[PBE+D3(BJ)] Hg₂AsF in P6̄m2, +1.5% biaxial strain in (0001), no Poisson relaxation: density of states within about 0.2 eV of the Fermi level = 0.282 states/eV per atom, mean Fermi velocity = 5.714 10⁵ m/s
[MACE-MPA-0 (machine-learned potential)] Ba₂SnZrO₆ in P4/mmm: shear modulus (Hill average) = 82.98 GPa, Young's modulus (Hill average) = 207.5 GPa, elastic constant C11 = 250.3 GPa, elastic constant C12 = 91.17 GPa, elastic constant C13 = 77.96 GPa, elastic constant C33 = 251.9 GPa
[DFT (LDA)] Ba₂PCl in R3̄m, uniaxial strain ε = +4.5% along [11̄00]: lattice constant c = 21.28 Å, density = 4.287 g/cm³, mean distance to the nearest neighbour = 3.161 Å, shortest distance from P to its first shell of neighbours = 3.125 Å, longest distance from P to its first shell of neighbours = 3.173 Å, mean transverse strain = -1.525 % [experiment: unstrained Ba2PCl (R-3m): a = 4.631, c = 22.71 Å (diffraction); unstrained Ba2PCl (anti-α-NaFeO2 type, R-3m): density = 4.01 g/cm³]
[SCAN] NiCoO₂ in R3̄m: mean Fermi velocity = 4.557 10⁵ m/s
[DFT-PBE] luzonite-type InGa₃P₄: volume = 22 Å³ per atom
[DFT (LDA)] boron arsenide (BAs) in P6₃/mmc, -1.5% (0001) biaxial strain: volume = 17 Å³ per atom [experiment: unstrained BAs (F-43m): volume = 13.63 Å³/atom (diffraction)]
[PET-MAD-S 1.6+D3(BJ) (machine-learned potential)] Mo₂S₂SeTe in P3m1, +2% [112̄0] uniaxial strain, lateral dimensions fixed: energy relative to the unstrained cell = 4.501 meV/atom, uniaxial stress, positive in tension = 3.488 GPa
[DFT (r2SCAN)] GaAl₃N₄ in Cm, +1% (001) biaxial strain: hole mass (harmonic mean over directions) = 0.692 m_e
[PET-MAD-S 1.6 (machine-learned potential)] YLuAlN₃ in Imm2, at p = 4 GPa: volume = 12 Å³ per atom
[HSE06@PBE] In₂GaAlS₆ in Cm: computed band gap = 1.9 eV
[DFT-PBEsol] SrTiGeO₅ in P2₁/c, +2.4% biaxial strain in (001), no Poisson relaxation: computed smallest direct gap = 2.969 eV
[DFT-PBE] YSc₂In₂N₅ in Imm2, uniaxial strain ε = -1% along [100]: longest distance from In to its first shell of neighbours = 2.430 Å, mean transverse strain = 0.228 %
[DFT (r2SCAN)] Mg2SnSiO6 in R3: mean electron effective mass = 0.40 electron masses
[DFT (LDA)] SnGeO4 in Cmmm (remark: without LO-TO splitting): highest zone-center phonon frequency = 796 cm⁻¹
[DFT (LDA)] m-hafnia: computed smallest direct gap = 4.000 eV [experiment: smallest direct gap = 5.61 eV (monoclinic, powder, 300 K, diffuse reflectance)]
[DFT (r2SCAN)] K₅CuSe₃ in P6̄2m: density = 2.575 g/cm³, mean distance to the nearest neighbour = 2.885 Å, lattice constant a = 8.706 Å, lattice constant c = 4.872 Å, mean distance from the Cu site to its 3 nearest neighbours = 2.414 Å
[PET-OMat-S (machine-learned potential)] Ga₂NAs in P4̄m2, same cell size and shape as Ga₂NP: bulk modulus = 122 GPa
[DFT (LDA)] MnCoPdNi in Pmm2, +2% biaxial strain in the (010) plane, other dimensions held: net magnetic moment = 1.5 μB per atom
[SevenNet-0 (machine-learned potential)] Si₄GeSn₃ in Cm, -1.5% (001) biaxial strain (remark: doubtful: it relaxed to a cell whose proportions differ from the given one's by over 8%): volume = 25 Å³ per atom
[PBE0@PBE] Sn3S2Se4 in C2/m, +1% biaxial strain in the (100) plane: computed smallest direct gap = 1.928 eV
[PET-OMAD-S (machine-learned potential)] Au3CuSn2 in Immm: formation energy = -0.1 eV per atom
[GFN1-xTB (tight binding)] In₂PAs in P2₁3: volume = 24 Å³ per atom
[DFT-PBEsol] Sr2HfSnO6 in C2/m: lattice constant a = 9.916 Å, lattice constant b = 5.738 Å, lattice constant c = 5.766 Å, density = 7.068 g/cm³, mean distance to the nearest neighbour = 2.148 Å, β of the conventional cell = 125.5 °
[DFT-PBEsol] ZrTiNbN3 in Imm2: density of states within about 0.2 eV of the Fermi level = 0.391 states/eV per atom